Simulation summary

When Ba$_{3}$NaSiS$_{3}$ [Pban] is calculated with DFT (r2SCAN), the volume is 31.4 Å³/atom.

We ran hybrid DFT (HSE06) on In4SbAs3 [Pmn21] and found that its volume is 30.0 Å³/atom.

We ran r2SCAN+rVV10 on LiSbTe$_{2}$ [P$\bar{3}$m1] and found that its volume is 28.2 Å³/atom.

When HfCu$_{2}$I$_{6}$ [P2$_{1}$/c] is calculated with r2SCAN+rVV10, the volume is 35.1 Å³/atom.

When CaYZnSbO6 [Pc] is calculated with r2SCAN+rVV10, the volume is 11.8 Å³/atom.

We ran DFT (r2SCAN) on Tl$_{2}$Zr$_{4}$C$_{3}$ [R$\bar{3}$m] and found that its volume is 17.2 Å³/atom.

We ran HSEsol on IrGa$_{5}$Si$_{3}$O$_{15}$ [P2$_{1}$/m] and found that its volume is 11.2 Å³/atom.

When InTa3S6 [P-62m] is calculated with DFT (r2SCAN), the volume is 22.8 Å³/atom.

We ran DFT (r2SCAN) on sodium yttrium bromide [P2$_{1}$/c] and found that its volume is 29.6 Å³/atom.

We ran r2SCAN+rVV10 on Ge2SiO6 [Pnma] and found that its volume is 9.4 Å³/atom.

As measured, WO3 (P21/c) has a volume of 13.22 Å³/atom (diffraction). We ran DFT (LDA) on tungstia [Amm2] and found that its volume is 13.6 Å³/atom.

We ran r2SCAN+rVV10 on ordered Sr$_{0.5}$Ca$_{0.5}$Te$_{0.5}$Se$_{0.5}$ [P4/nmm] and found that its volume is 31.2 Å³/atom.

We ran DFT (r2SCAN) on Co2NiPt3 [Cmmm] and found that its volume is 13.3 Å³/atom.

Experimentally, RbNbO3 (P-1) has a volume of 17.24 Å³/atom (diffraction). We ran DFT (PBEsol) on rubidium niobate [Pm$\bar{3}$m] and found that its volume is 13.1 Å³/atom.

When ordered BSe$_{0.5}$S$_{0.5}$ [P2$_{1}$/m] is calculated with hybrid DFT (HSE06), the volume is 17.4 Å³/atom.

When Li3Ga2N3 [R-3m] is calculated with hybrid DFT (HSE06), the volume is 9.5 Å³/atom.

We ran hybrid DFT (HSE06) on YIn2(BO3)3 [P-3c1] and found that its volume is 10.9 Å³/atom.

When SrZrP$_{2}$O$_{8}$ [P$\bar{1}$] is calculated with DFT (r2SCAN), the volume is 13.1 Å³/atom.

When ordered SiTe$_{0.25}$Se$_{1.75}$ [P2] is calculated with DFT (r2SCAN), the volume is 27.5 Å³/atom.

When La4Ti26N39 [P-1] is calculated with DFT (r2SCAN), the volume is 12.4 Å³/atom.

When Co$_{16}$CP$_{15}$ [Cm] is calculated with DFT (PBEsol), the volume is 10.9 Å³/atom.

When Ir$_{2}$Os [Immm] is calculated with r2SCAN+rVV10, the volume is 14.0 Å³/atom.

When BiSb$_{3}$Te$_{3}$ [R$\bar{3}$m] is calculated with r2SCAN+rVV10, the volume is 32.9 Å³/atom.

When ZnBaSe$_{2}$ [I$\bar{4}$2d] is calculated with DFT (r2SCAN), the volume is 28.2 Å³/atom.

We ran r2SCAN+rVV10 on Th$_{2}$BaSb$_{2}$S [P4/nmm] and found that its volume is 31.9 Å³/atom.

We ran r2SCAN+rVV10 on CsHf2Zr2N5 [P-3m1] and found that its volume is 13.9 Å³/atom.

When Sn2CdBeP4 [I-4] is calculated with hybrid DFT (HSE06), the volume is 22.4 Å³/atom.

When Ba2Sr2AuBi2 [R-3m] is calculated with r2SCAN+rVV10, the volume is 38.3 Å³/atom.

When BiLuO$_{4}$ [C2/c] is calculated with HSE06+D3, the volume is 12.4 Å³/atom.

When Hf11WN16 [P2] (no spin) is calculated with r2SCANh, the volume is 10.8 Å³/atom.

When SnHgCs$_{2}$S$_{4}$ [Pbca] is calculated with r2SCAN+rVV10, the volume is 33.8 Å³/atom.

We ran r2SCAN+U on FeVSi2O6 [P21/c] and found that its volume is 11.0 Å³/atom.